{"formula": "In3Ga4P3As4", "sg": "R3m", "xc": "vdW-DF3-opt1", "calculated HOMO-LUMO gap [eV]": 0.000}
{"formula": "Fe8Pt", "sg": "I4/mmm, no. 139", "case": "(100) slab, film thickness 17.1 Å", "xc": "HISS", "magnetization M [μ_B/atom]": 2.7}
{"formula": "ZrSn3S7Se", "sg": "P1, no. 1", "case": "As dopant on a S site (site 3 of 7), 1/14 substitution", "xc": "r²SCAN+D3(BJ)-ATM", "M_tot per cell [μB]": 1, "highest spin moment of any atom [μB]": 0.422}
{"formula": "CoCuAl2", "sg": "Fm-3m, no. 225", "case": "neutral Al-on-Cu antisite, cell size N_atoms = 32", "xc": "DFT (r2SCAN)", "electronic DOS in a window of about ±0.4 eV centered on the Fermi energy [states/eV per atom]": 0.476}
{"formula": "In2Ga2AlSb5", "sg": "I-4m2, no. 119", "case": "(100) slab, film thickness 6.7 Å", "xc": "DFT (r2SCAN)", "VBM depth below vacuum [eV]": 4.8}
{"formula": "CaNi2P4", "sg": "Fddd", "case": "(010) surface, 9.2 Å film", "xc": "HISS", "remark": "doubtful: it includes the strain energy of another functional's geometry", "surface energy per unit area [J/m²]": 1.0}
{"formula": "spinel CdIn2O4", "case": "Mo dopant on an In site, 1/8 substitution", "xc": "DFT (PBEsol)", "remark": "doubtful: the moment doesn't fit the electron count, so bands are partly filled on this k-mesh", "M_tot per cell [μB]": 2.361, "highest spin moment of any atom [μB]": 1.439}
{"formula": "InBi", "sg": "P-6m2, no. 187", "case": "Ge dopant on an In site, 1/18 substitution", "xc": "hybrid DFT (HSE06)", "remark": "doubtful: the cells may differ in a second way, such as a distortion that only some of them made, so their differences needn't come from the stated change", "electronic DOS in a window of about ±0.4 eV centered on the Fermi energy [states/eV per atom]": 0.445}
{"formula": "Fe11Si5", "sg": "Pm-3m, no. 221", "case": "Sb dopant on a Si site (site 2 of 3), 1/10 substitution", "xc": "DFT (LDA)", "electronic DOS in a window of about ±0.4 eV centered on the Fermi energy [states/eV per atom]": 0.825, "M_tot per cell [μB]": 27.86, "highest spin moment of any atom [μB]": 2.745}
{"formula": "Zr2NbAu", "sg": "P4/mmm", "case": "(110) surface, 7.3 Å film", "xc": "SCAN+rVV10", "electronic DOS in a window of about ±0.2 eV centered on the Fermi energy [states/eV per atom]": 1.249}
{"formula": "SrCuO2", "sg": "Cmcm", "case": "Sc substituting for Sr, 1 in 8", "xc": "DFT (PBEsol)", "electronic DOS in a window of about ±0.4 eV centered on the Fermi energy [states/eV per atom]": 0.220}
{"formula": "In2Te", "sg": "P-3m1, no. 164", "case": "(0001) slab, film thickness 22.1 Å", "xc": "WC", "electronic DOS in a window of about ±0.2 eV centered on the Fermi energy [states/eV per atom]": 0.323}
{"formula": "Rh2PdSi2", "sg": "P4/mbm, no. 127", "case": "neutral Pd vacancy, cell size N_atoms = 30", "xc": "DFT (PBEsol)", "electronic DOS in a window of about ±0.4 eV centered on the Fermi energy [states/eV per atom]": 0.371}
{"formula": "Hf2WTiC4", "sg": "R3m", "case": "(11-20) surface, 6.3 Å film", "xc": "DFT (PBEsol)", "electronic DOS in a window of about ±0.2 eV centered on the Fermi energy [states/eV per atom]": 0.407}
{"formula": "Mg5SSe4", "sg": "Immm, no. 71", "case": "P dopant on a S site, 1/7 substitution", "xc": "AM05", "M_tot per cell [μB]": 1.001, "highest spin moment of any atom [μB]": 0.228}
{"formula": "ZrPd2Al5", "case": "film, in (100) orientation,, roughly 10 angstroms thick, using the ordered phase's crystallographic axes", "xc": "BEEF-vdW", "work function [eV]": 4.7}
{"formula": "Li2GeO3", "sg": "Imm2", "xc": "hybrid DFT (HSE06)", "mean atomic volume [Å³ per atom]": 10, "observed": "Li2GeO3 (Cmc21): volume = 10.66 Å³/atom (diffraction)"}
{"formula": "Nb4InGaB2", "sg": "P-6m2, no. 187", "case": "neutral B vacancy, cell size N_atoms = 32", "xc": "DFT (PBEsol)", "electronic DOS in a window of about ±0.4 eV centered on the Fermi energy [states/eV per atom]": 0.479}
{"formula": "MgCu5", "sg": "R32, no. 155", "case": "neutral H interstitial, supercell of 24 atoms, under magnesium-rich conditions", "xc": "N12", "remark": "doubtful: it includes the strain energy of another functional's geometry", "E_f [eV]": 0.3}
{"formula": "YRhAu2", "sg": "P4/mmm", "case": "neutral Au vacancy, 32-atom cell", "xc": "HSEsol", "electronic DOS in a window of about ±0.4 eV centered on the Fermi energy [states/eV per atom]": 0.124}
{"formula": "Sc3C2Sb", "sg": "P63/mmc", "xc": "HSEsol", "electronic DOS in a window of about ±0.4 eV centered on the Fermi energy [states/eV per atom]": 0.425}
{"formula": "V4MnAl", "sg": "P4/mmm, no. 123", "case": "(110) slab, film thickness 6.3 Å", "xc": "DFT (PBEsol)", "remark": "doubtful", "surface energy per unit area [J/m²]": 2.7}
{"formula": "Rb4KF5", "sg": "I4/mmm, no. 139", "case": "(100) slab, film thickness 5.9 Å", "xc": "DFT (PBEsol)", "VBM depth below vacuum [eV]": 5.2}
{"formula": "In7P2Sb5", "sg": "Cm, no. 8", "case": "neutral In-on-Sb antisite (site 4 of 5), cell size N_atoms = 42", "xc": "HISS", "remark": "doubtful: the moment doesn't fit the electron count, so bands are partly filled on this k-mesh", "calculated HOMO-LUMO gap [eV]": 0.000, "M_tot per cell [μB]": 1, "highest spin moment of any atom [μB]": 0.121}